{"compound": "Cu3Al", "space_group": "P6_3/mmc, #194", "method": "PBEsol", "remark": "without LO-TO splitting", "highest zone-center phonon frequency [cm-1]": 311}
{"compound": "Ag3AsO4", "space_group": "P-43n", "system": "+2% biaxial strain in the (001) plane", "method": "PBEsol", "remark": "without LO-TO splitting", "highest zone-center phonon frequency [cm-1]": 727}
{"compound": "MgY3O", "space_group": "Pm-3m, #221", "method": "r2SCAN", "remark": "without LO-TO splitting", "highest zone-center phonon frequency [cm-1]": 355}
{"compound": "SrMgNBr", "space_group": "R-3m, #166", "method": "PET-MAD-S 1.6+D3(BJ) (machine-learned potential)", "remark": "without LO-TO splitting", "highest zone-center phonon frequency [cm-1]": 533}
{"compound": "LiNbO3-type magnesium metastannate", "method": "PET-OMAD-S (machine-learned potential)", "remark": "without LO-TO splitting", "highest zone-center phonon frequency [cm-1]": 660}
{"compound": "cadmium thiogallate (CdGa2S4)", "method": "PBEsol", "remark": "without LO-TO splitting", "highest zone-center phonon frequency [cm-1]": 359, "lab value": "highest zone-centre phonon 367 cm⁻¹ (infrared reflectivity)"}
{"compound": "Au2ZnGeS3Te", "space_group": "Cm, #8", "method": "r2SCAN", "remark": "without LO-TO splitting", "highest zone-center phonon frequency [cm-1]": 360}
{"compound": "WPd2", "space_group": "Immm", "method": "EAM (force field)", "remark": "without LO-TO splitting", "highest zone-center phonon frequency [cm-1]": 166}
{"compound": "MnNi3Ga2", "space_group": "P-3m1, #164", "system": "-1.5% equibiaxial strain in (0001)", "method": "r2SCAN", "remark": "without LO-TO splitting", "highest zone-center phonon frequency [cm-1]": 266}
{"compound": "YNi2Ga", "space_group": "P6_3/mmc, #194", "method": "SevenNet-0 (machine-learned potential)", "remark": "without LO-TO splitting", "highest zone-center phonon frequency [cm-1]": 222}
{"compound": "TaNb2P3", "space_group": "Imm2, #44", "method": "PBEsol", "remark": "without LO-TO splitting", "highest zone-center phonon frequency [cm-1]": 399}
{"compound": "MgCu2Cd", "space_group": "Fm-3m, #225", "method": "LDA", "remark": "without LO-TO splitting", "highest zone-center phonon frequency [cm-1]": 265}
{"compound": "VMoF6", "space_group": "R-3, #148", "system": "uniaxial [11-20] strain of +2.25%", "method": "HSE06", "remark": "without LO-TO splitting", "highest zone-center phonon frequency [cm-1]": 629}
{"compound": "bromine chloride", "space_group": "Cmcm, #63", "method": "PBEsol+D4", "remark": "doubtful: it relaxed to a cell whose proportions differ from the given one's by over 8%; without LO-TO splitting", "highest zone-center phonon frequency [cm-1]": 284}
{"compound": "In2GaBSb2As2", "space_group": "Pmm2, #25", "system": "with the lattice vectors of In2GaBSb2P2", "method": "r2SCAN", "remark": "without LO-TO splitting", "highest zone-center phonon frequency [cm-1]": 563}
{"compound": "RuSn2", "space_group": "I4/mcm", "system": "+0.8% biaxial strain in the (100) plane", "method": "PBEsol", "remark": "without LO-TO splitting", "highest zone-center phonon frequency [cm-1]": 229}